Computed values

[DFT (r2SCAN)] Ti3CuAl2C in Fd-3m: shear modulus = 120 GPa, elastic modulus (E) = 287 GPa, lateral contraction ratio ν = 0.20, volumetric mass density = 4.78 g/cm³, bulk modulus (K) = 158 GPa, A^U = 0.03
[DFT (r2SCAN)] V11FeB8 in P2/m, No. 10: DOS(E_F) = 0.36 per eV per atom
[r²SCAN+rVV10] KTlAgCl4 in Cmcm, No. 63: theoretical band gap = 0.0 eV
[DFT (r2SCAN)] Ca2LaPd4Ga2 in C2/m, No. 12: volume-specific absorption cross-section σ_abs/V of a small sphere in H₂O (400–700 nm) = 26 μm²/μm³, volume-specific absorption cross-section σ_abs/V of a small sphere in H₂O (700–1350 nm) = 5.8 μm²/μm³
[r²SCAN+rVV10] fibrous red phosphorus (P): volume per atom = 22 A^3/atom; vs measured: P (Cmce): volume 19.03 Å³/atom (293 K, diffraction)
[r²SCAN shifted to the HSE06 gap] ScPuS3 in Pnma, No. 62: n_a(589 nm) = 2.87, refractive index along the b axis at 589 nm = 2.85, n_c(589 nm) = 2.86
[r²SCAN+rVV10] BaAs2Te2Se6 in P-1: shear modulus = 9.4 GPa, elastic modulus (E) = 24.8 GPa, lateral contraction ratio ν = 0.32, volumetric mass density = 5.06 g/cm³, bulk modulus (K) = 21.3 GPa, A^U = 2.4
[DFT (r2SCAN)] Ta5Nb4Ru in P4/mmm: formation energy from the elements = -0.1 eV per atom